DFT results

| Formula | Symmetry | System | Theory | Remark | Result | experimental value |
|---|---|---|---|---|---|---|
| GeHf3O8 | Pmm2 | - | PBEsol | - | energy of formation -3.08 eV/atom | - |
| Al8As3P5 | Pm | - | PBEsol | doubtful: it includes the strain energy of another functional's geometry | energy of formation -0.51 eV/atom | - |
| ZrSnSe4 | P2/m | - | PET-OMat-S (machine-learned potential) | doubtful: it includes the strain energy of another functional's geometry | energy of formation -0.78 eV/atom | - |
| α-quartz O2Si | - | +3% (0001) biaxial strain | Tersoff (force field) | - | volume 14.1 Å³/atom | unstrained O2Si (P3221): volume = 12.56 Å³/atom (298 K, diffraction) |
| AlBiLaO6Sc | R3 | - | PBE | - | volume 13.6 Å³/atom | - |
| Al2BaHfO6 | P2_1/m | - | MACE-MPA-0 (machine-learned potential) | - | volume 14.3 Å³/atom | - |
| cubic BaO3Zr | Pm-3m | +1.6% uniaxial strain parallel to [111] | LDA | - | computed band gap 3.03 eV | unstrained BaO3Zr (cubic perovskite, Pm-3m): band gap = 5.3 eV |
| Ga2AlInAsBi3 | Cm | +2% uniaxial strain along [010] | PBEsol | - | computed band gap 0.00 eV | - |
| marcasite-type As2Ru | Pnnm | - | RPBE | - | computed smallest direct gap 0.768 eV | - |
| AlSb | - | cell parameters taken from GaSb | PBE | without LO-TO splitting | top optical phonon 306 cm-1 | unstrained AlSb (F-43m): highest zone-centre phonon = 319 cm⁻¹ (infrared reststrahlen reflectivity) |
| Bi8InLiTe14 | P2/m | - | PET-OMat-S+D3(BJ) (machine-learned potential) | without LO-TO splitting | top optical phonon 241 cm-1 | - |
| Hf2S8TiZr | Pmm2 | 4.5 GPa | PBEsol | - | lattice constant a 4.177 Å; lattice constant b 8.646 Å; lattice constant c 6.144 Å; density 5.631 g/cm³; mean distance to the nearest neighbour 2.465 Å; mean distance from the S site to its first shell of neighbours 2.745 Å | - |